Calculated properties

Compound & Symmetry & Case & Theory & Remark & Result & measured \\
\hline
quaternary Heusler CrFeCoGe & No. 216 & - & PBEsol+SOC & - & net spin moment 0.75 μB per atom & saturation moment per atom 0.75 μB (polycrystal, 5 K, M(H) in a PPMS) \\
Sc$_5$GaN$_6$ & No. 12 & - & HSE06 hybrid DFT & - & volume per atom 11.1 A^3/atom & - \\
RuCu$_2$ & No. 63 & - & DFT (PBEsol) & - & incompressibility 206 GPa & - \\
ZnAl2SnN4 & Cm & - & WC & doubtful: it includes the strain energy of another functional's geometry & enthalpy of formation -0.86 eV/atom & - \\
CaBi$_2$TiO$_6$ & No. 146 & at 16 GPa & r2SCAN meta-GGA & - & electron effective mass 1.13 m_e & - \\
In$_3$GaP$_4$O$_{16}$ & No. 5 & - & LDA+U & - & calculated band gap E$_g$ 2.50 eV & - \\
Cd3BeS2Te2 & Pmm2 & - & DFT (PBEsol) & doubtful & average ε$_∞$ 8.129; zero-frequency electronic refractive index (directional average) 2.851 & - \\
GeP$_2$O$_6$F$_2$ & No. 147 & - & SevenNet-0+D3(BJ) (machine-learned potential) & - & volume per atom 12.7 A^3/atom & - \\
Sr$_2$ZnAsSb & No. 36 & - & N12-SX & - & calculated band gap E$_g$ 0.68 eV & - \\
BaMgAuSi$_2$ & No. 119 & - & HSE06 hybrid DFT & - & calculated band gap E$_g$ 0.00 eV & - \\
SC16 gallium(III) arsenide & - & (001)-plane biaxial strain: +0.8% & r2SCAN meta-GGA & - & volume per atom 21.3 A^3/atom & unstrained GaAs (F-43m): volume 22.59 Å³/atom (diffraction) \\
CsLiZnTe$_2$ & No. 119 & - & EV93 & - & calculated band gap E$_g$ 2.12 eV & - \\